Crystal  Symmetry  System  Method  Remark  Result  experiment
TlCoCl3  P63/mmc  -1.6% biaxial strain in the (10-10) plane  r²SCAN  -  highest spin magnetic moment among all atomic sites 2.603 Bohr magnetons  -
Mo5 Sc1  P4/mmm, no. 123  -  r²SCAN  -  a 3.163 Å; cell length c 9.854 Å; crystal density 8.839 g/cm³; mean NN distance 2.728 Å  -
Ni4Zn3Al  I4/mmm  at 7.5 GPa  PBEsol  -  atomic volume 11 Å3/atom  -
NaBr (sodium bromide)  P4$_{2}$/mnm, no. 136  -  HSE06  -  atomic volume 37 Å3/atom  NaBr (Fm-3m): volume = 26.64 Å³/atom (diffraction)
Ag2 Al2 S1 Se2 Te1  P1, no. 1  -  LAK  -  atomic volume 26 Å3/atom  -
Cu1 Rh1 Sn1 Ti1  F-43m, no. 216  -  BEEF-vdW  -  enthalpy of formation -0.4 eV atom⁻¹  -
Br2 Nb1 Te2  P-1, no. 2  -  HSE06+D3(BJ)  -  theoretical electronic band gap 1.0 eV  -
Cd2 Hg1 Se3  Imm2, no. 44  -  PBEsol  -  softest optical mode frequency at q = 0 (negative if unstable) 28.42 cm^-1; lattice thermal conductivity (κ$_{xx}$ + κ$_{yy}$ + κ$_{zz}$)/3 at 300 K 1.996 W m-1 K-1; isotropic average of the lattice thermal conductivity tensor at 300 K in the absence of isotopic disorder 2.011 W m-1 K-1  -
RhCu3  Cmmm  -  PBEsol  -  atomic volume 12 Å3/atom  -
Co1 Cu1 In3  P3m1, no. 156  (11-20) plane strained biaxially by +1%  v2-sregTM  -  theoretical electronic band gap 0.0 eV  -
ordered In$_{0.8}$Ga$_{0.2}$N  R-3m, no. 166  -  r²SCAN  doubtful  reciprocal of the direction-averaged inverse hole effective mass 0.616 m0  -
Pt3TeSSe4  Cm  -  LDA  doubtful: it includes the strain energy of another functional's geometry  enthalpy of formation -0.4 eV atom⁻¹  -